GGA-PBEsol predicts that the (010) orthorhombic WNb surface (space group Cmmm, #65) (11.2 Å film) has a density of states within about 0.2 eV of the Fermi energy of 0.809 states/eV per atom.
r²SCAN gives Si substituting for As (site 3 of 3) in Al2AsSb (space group P1) (1 in 6) (remark: doubtful: it includes the strain energy of another functional's geometry) a substitution energy E_sub of 1.98 eV.
GGA-PBEsol predicts that the (110) tetragonal HfTi2CN2 surface (space group I4/mmm, #139) (6.6 Å film) has a surface energy of 1.43 J/m^2.
DFT-LDA gives tetragonal hafnium titanate (HfTiO4) (space group P-42_1m, #113) a volume of 11.0 A^3/atom.
GGA-PBEsol gives a neutral S-on-Pb antisite (site 3 of 3) in SnPb5S4Se2 (space group P2/m) (24-atom cell, from the pure elements) an E_f of 2.81 eV.
GGA-PBEsol gives the (11-20) rhombohedral GaIn4As4Sb surface (space group R3m, #160) (6.5 Å film) an average nearest-neighbor distance ⟨d_NN⟩ of 2.594 Å, a slab thickness between the outermost nuclei of 4.860 Å and a shortest interatomic distance d_min of 2.421 Å.
GGA-PBEsol predicts that the (110) surface of NaPb (space group P4/mmm) (11.9 Å film) has a workfunction of 3.18 eV.
DFT-LDA predicts that a neutral aluminum vacancy defect (Vac(Al)) (site 2 of 3) in rhombohedral alumina (Al2O3) (space group R-3, #148) (40-atom cell) has a mean radial shift ⟨Δr⟩ of the defect's first neighbours (negative if inward) of 0.108 Å and a displacement d_max of the most displaced host atom of 0.340 Å.
PBE0@PBE predicts that the (11-20) surface of Ca2Cl3Br (space group P-6m2) (4.7 Å film) has a conduction band minimum below the vacuum level of 1.35 eV.
GGA-PBE predicts that monoclinic Cd10SeSTe8 (space group Pm, #6) has a calculated E_g of 0.38 eV.
GGA-PBEsol gives the (100) surface of rutile SnO2 (space group P42/mnm) (7.2 Å film) a conduction band minimum below the vacuum level of 6.39 eV. In experiments on SnO2 (P42/mnm), the electron affinity is 5 eV.
GGA-PBE gives the (110) tetragonal AlTa surface (space group P4/mmm, #123) (11.9 Å film) (remark: doubtful: it includes the strain energy of another functional's geometry) a surface energy of 2.03 J/m^2.
PBE+D3 gives a (11-20)-cut slab of Si5C (about 7 Å thick ({110} on the underlying cubic axes), with Ge for the outermost Si) a calculated E_g of 0.00 eV.
DFT-LDA gives a neutral aluminum-on-gallium antisite defect (Al(Ga)) in rhombohedral GaAlO3 (space group R3c, #161) (40-atom cell, from the pure elements) an E_f of -3.02 eV.
DFT-LDA predicts that an ultrathin sheet of monoclinic In4TeSeS2 (space group Pm, #6) (1 layer) (remark: doubtful) has a conduction band minimum below the vacuum level of 4.95 eV.
GGA-PBEsol gives the (001) CrB-type calcium monosilicide surface (5.8 Å film) a workfunction of 3.53 eV.
MACE-MPA-0 (machine-learned potential) predicts that the (11-20) trigonal Ga2PAs surface (space group P3m1, #156) (5.9 Å film) has a surface energy of 0.57 J/m^2.
GGA-PBEsol gives an ultrathin sheet of SnHfS2Se2 (remark: doubtful) a workfunction of 5.94 eV.
GGA-PBEsol gives the (110) δ-titanium nitride surface (9.0 Å film) a workfunction of 3.17 eV. As measured, TiN (Fm-3m) has a work function of 3.74 eV.
r²SCAN gives the (0001) surface of hcp Ir (space group P63/mmc) (11.1 Å film) (remark: doubtful: it includes the strain energy of another functional's geometry) a surface energy of 2.29 J/m^2.
GGA-PBE gives the (010) monoclinic zirconia surface (space group P2_1/c, #14) (7.9 Å film) a calculated E_g of 2.05 eV. When bulk ZrO2 (P21/c) is measured, the band gap is 5.5 eV.
DFT-LDA predicts that a sheet of Sb2Se3 (space group Pnma) (2 layers) has a conduction band minimum below the vacuum level of 4.35 eV. Experiment gives Sb2Se3 (Pnma) an electron affinity of 4.15 eV.
HSE06@PBE gives monoclinic Bi2Sb2SeTe5 (space group Cm, #8) (remark: doubtful: the step to a band edge, which was taken from another method's bands, may not hold here) a calculated E_g of 0.00 eV.
WC gives orthorhombic Sn4Cu (space group Ccce, #68) (remark: without LO-TO splitting) a highest-frequency Γ mode without LO–TO splitting of 168 cm^-1.